HISS predicts that Al2CdBa2O6 (space group C2/m) has a volume of 15.5 Å³/atom. DFT-r2SCAN predicts that B19 CdAu (space group Pmma) has a volume of 18.8 Å³/atom. Experimentally, it has a volume of 18.27 Å³/atom (diffraction).